We ran r²SCAN on ordered Mg0.5Hg0.5S in R3m and found that its hole effective mass (harmonic mean over directions) is 0.353 m0.

We ran MS2 on WSiC2 in R3m and found that its N(E) within ~0.2 eV of E_F is 0.386 states/eV per atom and its mean Fermi speed is 3.437 10⁵ m/s.

Measurements on HfPdSi (Pnma) at ambient pressure find a volume of 16.05 Å³/atom (diffraction). When HfPdSi in Pnma (under 10 GPa pressure) is calculated with PBE, the V/N is 15 Å³ per atom.

When ordered Zr0.5Ti0.5S2 in P21/m is calculated with PBEsol, the formation energy is -1.4 eV atom⁻¹.